crystal; symmetry; system; method; result; experiment
Sc4SiO8; C2/m; -; r2SCAN; "lowest zone-center optical phonon frequency (negative if imaginary) -208.5 cm⁻¹; ⟨ε_∞⟩ 4.053; direction-averaged n(0) 2.013"; -
BiEu2Sb2; #71; -; PBEsol; lowest zone-center optical phonon frequency (negative if imaginary) 44.46 cm⁻¹; -
RbGaPH; P63mc; -; PET-OMAD-S+D3(BJ) (machine-learned potential); lowest zone-center optical phonon frequency (negative if imaginary) 64.06 cm⁻¹; -
Sn3CdCaO8; #8; on the lattice of SrCaSn3O8; PBEsol; "lowest zone-center optical phonon frequency (negative if imaginary) 93.29 cm⁻¹; ⟨ε_∞⟩ 4.184; direction-averaged n(0) 2.046"; -
SiC; P3m1; +3% biaxial strain in the (11-20) plane; PET-OMAD-S (machine-learned potential); lowest zone-center optical phonon frequency (negative if imaginary) 158.8 cm⁻¹; -
CoNi3; R-3m; +1.6% biaxial strain in the (0001) plane; EAM (force field); lowest zone-center optical phonon frequency (negative if imaginary) 57.40 cm⁻¹; -
InNaRb2Br4; #10; -; HSE06; lowest zone-center optical phonon frequency (negative if imaginary) 28.76 cm⁻¹; -
chalcopyrite AlCuSe2; #122; +2.25% uniaxial strain along [110]; PBEsol; lowest zone-center optical phonon frequency (negative if imaginary) 60.31 cm⁻¹; -
WTa5; #65; -; HSE06; lowest zone-center optical phonon frequency (negative if imaginary) 91.80 cm⁻¹; -
fluorite-type SrF2; -; +3% shear strain between [001] and [110]; r2SCAN; "lowest zone-center optical phonon frequency (negative if imaginary) 215.3 cm⁻¹; lattice thermal conductivity at 300 K, averaged over x, y and z 10.04 W/(m K); isotopically pure lattice thermal conductivity κ_pure at 300 K, averaged over x, y and z 10.05 W/(m K)"; unstrained SrF2 (Fm-3m): thermal conductivity 9.3 W/(m K) (300 K)
CClF3; Cmc21; at 6 GPa; HSE06+D3; lowest zone-center optical phonon frequency (negative if imaginary) 62.25 cm⁻¹; -
GaKGeSeS3; #1; -; HSE06; lowest zone-center optical phonon frequency (negative if imaginary) 53.51 cm⁻¹; -
AlGa3AsSb3; #25; -; PET-OMat-S (machine-learned potential); "lowest zone-center optical phonon frequency (negative if imaginary) 51.64 cm⁻¹; lattice thermal conductivity at 300 K, averaged over x, y and z 17.85 W/(m K); isotopically pure lattice thermal conductivity κ_pure at 300 K, averaged over x, y and z 18.09 W/(m K)"; -
VAl5; P6322; -; r2SCAN; lowest zone-center optical phonon frequency (negative if imaginary) 155.2 cm⁻¹; -
Au4Ti; #87; +2.4% biaxial strain in the (110) plane; PBEsol; lowest zone-center optical phonon frequency (negative if imaginary) 70.14 cm⁻¹; -
PtMg; #123; -; r2SCAN; lowest zone-center optical phonon frequency (negative if imaginary) 238.8 cm⁻¹; -